First-principles data

LiPtSi (F-43m, no. 216) ((001) in-plane biaxial strain of +3%) was studied in DFT (PBEsol), where its theoretical density equals 8.218 g/cm³, its average distance from each atom to its closest neighbor equals 2.474 Å, its shortest Si–neighbor distance in the first coordination shell equals 2.474 Å, its longest Si bond length in the first coordination shell equals 2.474 Å and its relative change in the (001) interplanar spacing equals -3.848 %.
inverse perovskite InNSc3 was studied in revTPSS, where its DOS near EF (about ±0.2 eV) equals 0.442 states/eV per atom.
hcp Ru (P6_3/mmc, no. 194) ((0001) in-plane biaxial strain of +1%) was studied in optB88-vdW, where its V/N equals 14.2 Å^3/atom. Experimentally, unstrained Ru (P63/mmc) has a volume of 13.57 Å³/atom (diffraction).
CuO (P6_3mc, no. 186) was studied in vdW-DF-C09, where its DOS near EF (about ±0.2 eV) equals 1.092 states/eV per atom and its average vF equals 2.461 10⁵ m/s.
Within LAK, Al2LaO6Y (R32, no. 155) ((0001) in-plane biaxial strain of -0.5%) is found to have an electron effective mass m* of 1.12 mₑ.
Within DFT (PBE), a two-dimensional (2D) nanosheet of ordered HfS0.5Se1.5 (both in-plane lattice constants changed by +6%) (remark: without LO-TO splitting) is found to have a highest Γ-point phonon frequency of 268 cm^-1.
Ta3CN2 (Imm2) (+2.25% shear strain between [001] and [100]) was studied in DFT (PBEsol), where its DOS near EF (about ±0.4 eV) equals 0.229 states/eV per atom, its strain energy equals 3.204 meV atom⁻¹ and its τ equals 4.008 GPa.
Within r2SCAN+rVV10, S2SeY2 (P-3m1, no. 164) is found to have a calculated minimum direct energy gap of 2.131 eV.
CuOScTe (Pmm2, no. 25) ((001) in-plane biaxial strain of +3%) was studied in DFT (PBEsol), where its lowest Γ-point phonon frequency excluding acoustic modes (imaginary reported as negative) equals 59.76 cm^-1.
Within GFN1-xTB (tight binding), 2H-GaP is found to have a transverse elastic wave velocity in the polycrystal of 3.260 km/s and a Debye characteristic temperature from elastic data of 381.9 K. In experiments on GaP (F-43m), the transverse speed of sound is 3.75 km/s. In experiments on GaP (zincblende, F-43m), the Debye temperature is 450 K.
B2Mn (P6/mmm, no. 191) ((0001) in-plane biaxial strain of +1.5%) was studied in DFT (PBEsol), where its DOS near EF (about ±0.4 eV) equals 0.254 states/eV per atom, its maximum local spin moment equals 2.147 μB, its strain energy equals 6.515 meV atom⁻¹ and its half-trace of the in-plane stress tensor (compression negative) equals 9.454 GPa. In experiments on unstrained B2Mn (P6/mmm), the ordered moment is 2.6 μB (for Mn, 77 K).
AlGaO4Zn (Imma, no. 74) ((001) plane strained biaxially by +2.4%, remaining dimensions unchanged) was studied in DFT (PBEsol), where its strain energy equals 13.79 meV atom⁻¹ and its half-trace of the in-plane stress tensor (compression negative) equals 9.155 GPa.